formula, space group, observed, theory, volume [Å³/atom]
Ba8Hf6O19(O2), C2, -, DFT (r2SCAN), 15
Cs2Ga2O(BO3)2, P321, "Cs2Ga2O(BO3)2 (P21/c): volume 16.25 Å³/atom (295 K, diffraction)", DFT (r2SCAN), 16